Calculated properties

1. CaSb2, (010) film, about 9 Å thick: GGA-PBE a 4.685 Å, cell parameter along the b axis 8.879 Å, average nearest-neighbor distance 3.009 Å, thickness between the outermost atoms 6.622 Å
2. InGa2PAs2 (P3m1), (11-20) surface, 10.3 Å film: GGA-PBE ionization potential (IP) 5.0 eV
3. (010) Au2O3 surface (No. 43), 6.4 Å thick film: r²SCAN surface formation energy 1.4 J/m^2
4. Ti3CN2 (No. 164): GGA-PBEsol lowest q = 0 optical phonon frequency ν_opt (minus sign if imaginary) 181.7 cm-1
5. (11-20) AlBAs2 surface (No. 160), 3.7 Å thick film: revPBE+D3(BJ) E_vac − E_CBM 3.9 eV
6. ZrHfGe2O8 (No. 119): DFT-LDA V/N 11 Å^3/atom
7. (11-20) InGdN2 surface (No. 166), 3.5 Å thick film: GGA-PBE surface formation energy 1.2 J/m^2
8. C (R-3m), sheet, 2 layers: r²SCAN work function 4.3 eV; vs measured: C (P63/mmc): work function = 4.8 eV (film, 7 layers, Kelvin probe force microscopy in ultra-high vacuum)
9. (100) Fe2GdGe2 surface (No. 139), 8.0 Å thick film: GGA-PBEsol work function 4.2 eV
10. Fe4Ni (I4/mmm): GGA-PBE magnetization M 2.2 μ_B/atom; vs measured: Fe0.8Ni0.2 (alloy): saturation moment per atom = 2.22 μB
11. W4S7Se (No. 156), neutral tungsten monovacancy (V_W) (site 4 of 4), 48-atom cell, chemical potentials of the pure elements: r²SCAN+rVV10 (remark: doubtful: it includes the strain energy of another functional's geometry) defect formation energy 6.5 eV
12. W3VS8 (P-6m2): r²SCAN+rVV10 electronic density of states near the Fermi level (within about 0.4 eV) 0.104 states/eV per atom, electron spin polarization in an energy window around E_F -40.24 %, maximum spin magnetic moment on a single atom 0.967 μB